First-principles data

Within WC, Sn2NaAgCl6 in R3, #146 is found to have a computed bandgap energy of 2.90 eV. WSSe in R3m was studied in DD-RSH-CAM, where its computed bandgap energy equals 1.48 eV. As measured, WSSe (R3m) has an optical gap of 1.84 eV (film, 1 layer, photoluminescence band centre). Ca2SSe in P4/mmm, #123 was studied in B3PW91, where its computed bandgap energy equals 3.59 eV. PtSnS2Te2 in P3m1, #156 was studied in HSE06+D3(BJ), where its computed bandgap energy equals 0.00 eV. Si2Ge3C in Cm, #8 was studied in GAM, where its computed bandgap energy equals 0.00 eV. MgSiO3 in C2/m (+0.8% biaxial strain in the (001) plane) was studied in DD-RSH-CAM, where its computed bandgap energy equals 8.79 eV. In experiments on unstrained MgSiO3 (enstatite, Pbca), the band gap is 8.8 eV (300 K, normal-incidence specular reflectance). Mo2P3 in P-6m2, #187 was studied in HISS, where its computed bandgap energy equals 0.00 eV. Within HSE06, Au (uniaxial ε_[111] = +1.5%, ε⊥ = 0) is found to have a computed bandgap energy of 0.00 eV. In experiments on unstrained Au (Fm-3m), the band gap is 0 eV (a metal, no gap).